DFT results

| Formula | Symmetry | System | Functional | Result | experiment |
|---|---|---|---|---|---|
| W₂B | #140 | Re_{W}, 6.25% Re-doped, under -2% (001) epitaxial strain | DFT (PBE) | unit-cell parameter a 5.470 Å; unit-cell edge length c 4.872 Å; doped-site bond distance d_avg, averaged over the 15 nearest neighbours 2.749 Å; change in average atomic volume -0.193 % | - |
| Mn₃PtNi₈ | #123 | Co_{Ni} (site 2 of 3), 12.5% Co doping | DFT (PBE) | unit-cell parameter a 3.625 Å; unit-cell edge length c 10.79 Å; doped-site bond distance d_avg, averaged over the 12 nearest neighbours 2.530 Å; change in average atomic volume -0.114 % | - |
| PdBi | #194 | As_{Bi}, substitution level 1/16 | DFT (PBE) | unit-cell parameter a 4.299 Å; unit-cell edge length c 5.724 Å; doped-site bond distance d_avg, averaged over the 6 nearest neighbours 2.676 Å; change in average atomic volume -1.462 % | - |
| In₂GaP₃ | #156 | Cd_{In} (site 1 of 2), in-plane biaxial strain of +0.5%, (0001) orientation (pseudocubic {111}), 1-in-8 substitution | DFT (PBEsol) | unit-cell parameter a 4.073 Å; unit-cell edge length c 9.934 Å; doped-site bond distance d_avg, averaged over the 4 nearest neighbours 2.520 Å; change in average atomic volume 0.195 % | - |
| WMoSe2Te2 | - | sheet | r2SCAN meta-GGA | unit-cell parameter a 3.438 Å; unit-cell edge length b 5.956 Å; average distance from each atom to its closest neighbor 2.601 Å; vertical distance between the top and bottom atoms 3.459 Å; average distance between Se and its 3 nearest neighbours 2.552 Å | - |
| In₅AlAs₆ | #8 | Se_{As} (site 5 of 6), substitution level 1/18 | DFT (PBEsol) | unit-cell parameter a 14.15 Å; unit-cell edge length b 4.266 Å; unit-cell edge length c 12.06 Å; doped-site bond distance d_avg, averaged over the 4 nearest neighbours 2.686 Å; change in average atomic volume 0.893 % | - |
| LiMg₂Pt | #225 | - | DFT (PBEsol) | unit-cell parameter a 6.366 Å; density 6.454 g/cm^3; average distance from each atom to its closest neighbor 2.756 Å; minimum distance between any two atoms 2.756 Å | - |
| TaSiC₂ | #156 | - | DFT (PBE) | unit-cell parameter a 3.218 Å; unit-cell edge length c 16.59 Å | - |
| KMnBi | P4/nmm | - | r2SCAN meta-GGA | unit-cell parameter a 4.759 Å; unit-cell edge length c 8.323 Å | a = 4.723 Å (powder, 8.5 K, neutron diffraction) |
| LiZn | #221 | - | DFT (PBEsol) | unit-cell parameter a 3.040 Å; density 4.276 g/cm^3; average distance from each atom to its closest neighbor 2.632 Å; minimum distance between any two atoms 2.632 Å | - |
| CdI2-type PtO₂ | - | Cl_{O}, substitution level 1/18 | PBE+D3(BJ) | unit-cell parameter a 3.167 Å; unit-cell edge length c 4.358 Å; doped-site bond distance d_avg, averaged over the 3 nearest neighbours 2.359 Å; change in average atomic volume 6.456 % | - |
| NiAl₃ | #12 | - | DFT (PBEsol) | unit-cell parameter a 8.827 Å; unit-cell edge length b 2.798 Å; unit-cell edge length c 4.599 Å; density 4.173 g/cm^3; average distance from each atom to its closest neighbor 2.566 Å; conventional unit-cell parameter β 101.9 ° | NiAl3 (ε, Pnma): density 3.95 g/cm³ |
| AgAlAs2P2 | C2 | Se substituting for As, 1 in 8 | r2SCAN meta-GGA | unit-cell parameter a 10.43 Å; unit-cell edge length b 4.322 Å; unit-cell edge length c 7.291 Å; doped-site bond distance d_avg, averaged over the 4 nearest neighbours 2.686 Å; change in average atomic volume 0.308 % | - |
| LaTe₃ | - | two-dimensional crystal | DFT (PBE) | unit-cell parameter a 4.430 Å; vertical distance between the top and bottom atoms 9.573 Å | - |
| ordered Hg₀.₅Mg₀.₅Se | #186 | Te_{Se} (next to 1 Hg and 3 Mg), substitution level 1/16 | r2SCAN meta-GGA | unit-cell parameter a 4.320 Å; unit-cell edge length c 14.02 Å; doped-site bond distance d_avg, averaged over the 4 nearest neighbours 2.756 Å; change in average atomic volume 1.498 % | - |
| ordered NiGe₀.₅Si₀.₅ | #31 | - | DFT (PBEsol) | unit-cell parameter a 3.376 Å; unit-cell edge length b 5.254 Å; unit-cell edge length c 5.636 Å; density 7.246 g/cm^3; average distance from each atom to its closest neighbor 2.296 Å; minimum distance between any two atoms 2.258 Å | - |